Calculated properties

crystal	space group	case	theory	remark	result	observed
orthorhombic PtSi	Pnma, No. 62	-	DFT (LDA)	-	density of states within about 0.2 eV of the Fermi level 0.237 states/eV per atom	-
Co-Ni-Cu compound Co3Ni2Cu	P-3m1, No. 164	-	EAM (force field)	-	elastic constant C44 59.99 GPa; Poisson's ratio (Hill average) 0.315	-
scandium aluminum arsenide (ScAlAs2)	R-3m, No. 166	-	MACE-MPA-0 (machine-learned potential)	-	shear modulus (Hill average) 41.54 GPa; Young's modulus (Hill average) 106.8 GPa; elastic constant C11 137.2 GPa; elastic constant C12 50.56 GPa; elastic constant C13 54.65 GPa; elastic constant C33 154.0 GPa	-
alpha-CrSr2O4	I4/mmm, No. 139	(001)-oriented surface, 19.1 Å film	DFT-PBE	-	mean distance to the nearest neighbour 2.115 Å; distance between the film's outermost nuclei 16.70 Å; shortest distance between two atoms 1.904 Å	-
indium aluminum nitride (In2AlN3)	Cmc21, No. 36	(100)-oriented surface, 15.4 Å film	DFT (LDA)	-	ionization potential 5.4 eV	-
GeSi8C3	P3m1	-	SCAN	-	density of states within about 0.4 eV of the Fermi level 0.190 states/eV per atom	-
Y-Rh compound YRh5	P6/mmm, No. 191	-	SevenNet-l3i5 (machine-learned potential)	-	volume 17 Å³ per atom	volume = 16.38 Å³/atom (diffraction)
BiTeI	P63mc, No. 186	sheet, 1 layer	r2SCAN+D3(BJ)	doubtful	ionization potential 5.8 eV	-
defect chalcopyrite Ga2CdSe4	I-4, No. 82	neutral cadmium-site vacancy (V(Cd)), 35-atom cell	BLYP	doubtful: the moment doesn't fit the electron count, so bands are partly filled on this k-mesh	calculated widest gap near the Fermi level 1.237 eV; calculated gap between filled and empty levels 0.000 eV	undoped Ga2CdSe4 (I-4): band gap = 2.43 eV (single crystal, photoelectric measurements)
SnSi2CGe2	P3m1	Ga substituting for Sn (4-fold site), 25% Ga	DFT (LDA)	doubtful	net spin moment of the cell 0.000 μB; largest spin moment on one atom 0.000 μB	-
SnSSe	Imma, No. 74	neutral tin interstitial (Sn(i)), 24-atom cell, from the pure elements	DFT-PBEsol	-	defect formation energy -0.1 eV	-
indium aluminum arsenide (In4AlAs5)	R3m, No. 160	cadmium on the indium site (Cd(In)) (site 2 of 4), 8.33% Cd	DFT-PBEsol	-	calculated gap between filled and empty levels 0.000 eV	-